Formula & Space group & Case & experiment & Functional & Remark & Result \\
\hline
brookite TiO2 & Pbca & (010) surface, 9.2 Å film & TiO2 (phase not stated): electron affinity 3.9 eV & WC & - & electron affinity (EA) 5.46 eV \\
Ga$_3$PAsSb & Imm2, orthorhombic & - & - & HSE06@PBE & - & calculated widest band gap in the vicinity of the Fermi level 0.977 eV; calculated E$_{LUMO}$ − E$_{HOMO}$ 0.977 eV \\
SrSc2ZrO6 & Pmc21 & neutral Sc interstitial, 40-atom cell & - & PBE & - & total spin moment per cell 1 μ_B; maximum local spin moment 0.603 μ_B \\
(100) ordered Hf$_{0.5}$Ti$_{0.5}$O$_2$ surface & I$\bar{4}$m2, tetragonal & 5.8 Å slab & - & r²SCAN & - & ionization potential 6.91 eV \\
Sn3SeTe2 & P-3m1 & N substituting for Se, 1 in 4 & - & PBEsol & - & calculated E$_{LUMO}$ − E$_{HOMO}$ 0.000 eV \\
LiSnSb & Cmc21 & (100) surface, 6.4 Å film & - & PBE & doubtful: it includes the strain energy of another functional's geometry & surface energy 0.36 J/m2 \\
wurtzite CdS & P63mc & - & formation enthalpy -162 kJ/mol (α (hexagonal), 298 K) & SevenNet-l3i5+D3(BJ) (machine-learned potential) & - & enthalpy of formation -0.68 eV atom⁻¹ \\
SrCu$_2$Sb$_2$ & P4/nmm, tetragonal & - & - & PBEsol+D3(BJ) & doubtful: it includes the strain energy of another functional's geometry & enthalpy of formation -0.45 eV atom⁻¹ \\
RuNiSi2 & Pmn21 & (100) surface, 7.5 Å film & - & r²SCAN & - & mean nearest-neighbor separation 2.299 Å; extent of the slab's atomic coordinates along the surface normal 5.925 Å; minimum interatomic distance 2.236 Å \\
HgTe & F-43m & (110) surface, 7.1 Å film & HgTe (F-43m): electron affinity 5.5 eV & HSEsol & - & electron affinity (EA) 4.19 eV \\
ordered PtSe$_{1.75}$Te$_{0.25}$ & Cm, monoclinic & nanosheet, 2-layer slab & - & optB88-vdW & - & density of states within about 0.2 eV of the Fermi energy 0.201 states/eV per atom \\
PbBr2 & P63mc & sheet, 1 layer & bulk PbBr2 (Pnma): band gap 4.1 eV (8 K, two-photon excitation spectroscopy) & HSE06@PBE & - & calculated min. direct gap 4.030 eV \\
Bi$_2$InSbTe$_6$ & Cm, monoclinic & nanosheet, 1L & - & LDA & doubtful & electron affinity (EA) 4.81 eV \\
Al5PAs3Sb & Imm2 & (010) surface, 8.2 Å film & - & PBE & - & electron affinity (EA) 4.20 eV \\
TaN & P$\bar{3}$m1, trigonal & - & - & r²SCAN & - & density of states within about 0.4 eV of the Fermi energy 0.247 states/eV per atom \\
ZrO$_2$ & - & slab cut parallel to the (010) plane, ~8 Å thick, outermost Zr replaced by Sn & - & PBE & - & mean nearest-neighbor separation 2.026 Å; vertical distance between the top and bottom atoms 6.986 Å; nearest-neighbor distance between a substituted site and the rest of the film 1.932 Å \\
(100) ordered Sc$_{0.5}$Ga$_{0.5}$N surface & Pmn2$_1$, orthorhombic & 10.0 Å slab & - & PBEsol & - & mean nearest-neighbor separation 1.942 Å; extent of the slab's atomic coordinates along the surface normal 8.620 Å; minimum interatomic distance 1.859 Å \\
RuCuAl$_4$ & R$\bar{3}$m, rhombohedral & - & - & rVV10 & - & density of states within about 0.4 eV of the Fermi energy 0.393 states/eV per atom \\
InBiGaAlSb4 & I-4 & - & - & PET-MAD-S 1.6 (machine-learned potential) & - & frequency of the highest optical mode at Γ in the computed cell 278.7 1/cm \\
Al4GeO8 & C2/m & (001) surface, 7.6 Å film & - & PBE & - & ionization potential 6.59 eV \\
FeCo$_2$Ni & P4/mmm, tetragonal & Zn$_{\mathrm{Fe}}$, 25% Zn substitution & - & PBEsol & - & density of states within about 0.4 eV of the Fermi energy 1.026 states/eV per atom; DOS spin polarization near E$_F$ -57.77 %; total spin moment per cell 22.65 μ_B; maximum local spin moment 2.592 μ_B \\
GaAl$_4$As$_4$Sb & Cm, monoclinic & Ge$_{\mathrm{As}}$ (site 4 of 4), 1 of 12 replaced & - & LDA & - & calculated E$_{LUMO}$ − E$_{HOMO}$ 0.000 eV \\
ordered Ga$_{0.5}$Al$_{0.5}$N & Cm, monoclinic & In$_{\mathrm{Al}}$ (site 1 of 3), 1 of 9 replaced & - & MACE-MPA-0 (machine-learned potential) & - & ΔE$_{sub}$ 3.31 eV \\
FeCoSi4 & C2/m & (100) surface, 12.3 Å film & - & r²SCAN & doubtful & work function 5.13 eV \\
ordered Sn$_{0.75}$Ge$_{0.25}$Se$_2$ & P2/m, monoclinic & nanosheet, 1L & - & r2SCAN+D3(BJ) & - & cleavage energy E$_{cl}$ 0.30 J/m2 \\
ordered Mg$_{0.5}$Zn$_{0.5}$O & Cm, monoclinic & Mn$_{\mathrm{Mg}}$ (site 1 of 2), 1 of 9 replaced & - & LDA & - & total spin moment per cell 5 μ_B; maximum local spin moment 4.662 μ_B \\
WMoO6 & P4mm & neutral Mo-on-W antisite, 32-atom cell & - & PBE & - & average outward relaxation of the first-neighbor shell around the defect -0.006 Å; maximum atomic displacement in the host lattice 0.014 Å \\
VSe$_2$ & P$\bar{3}$m1, trigonal & nanosheet, 2-layer slab & VSe2 (P-3m1): work function 5 eV (film, 1 layer, 300 K, synchrotron photoemission) & vdW-DF-cx & not the ground state & work function 5.07 eV \\
In3Ga3AsSb5 & Cm & - & - & r²SCAN & - & excess enthalpy over a mechanical mixture of Cm Ga$_6$AsSb$_5$ and Cm In$_6$AsSb$_5$ 12.74 meV per atom \\
Y$_2$TaNbO$_8$ & C2, monoclinic & Sc$_{\mathrm{Y}}$ (site 1 of 2), 1 of 4 replaced & - & PBEsol & - & unit-cell parameter a 6.910 Å; length of lattice vector b 10.79 Å; c-axis lattice parameter 5.022 Å; mean dopant–neighbour distance over the 8 closest atoms 2.260 Å; volumetric strain based on volume per atom -2.580 % \\
MnSnO3 & R32 & - & - & rigid-ion Morse (force field) & not the ground state & G$_{Hill}$ 71.02 GPa; Hill-averaged Young's modulus 183.2 GPa; elastic constant C$_{11}$ 234.0 GPa; elastic constant C$_{12}$ 100.3 GPa; elastic constant C$_{13}$ 95.92 GPa; elastic constant C$_{33}$ 256.3 GPa \\
(10$\bar{1}$0) Mn$_3$Ir surface & P6$_3$/mmc, hexagonal & 4.4 Å slab & - & LDA & doubtful & work function 5.29 eV \\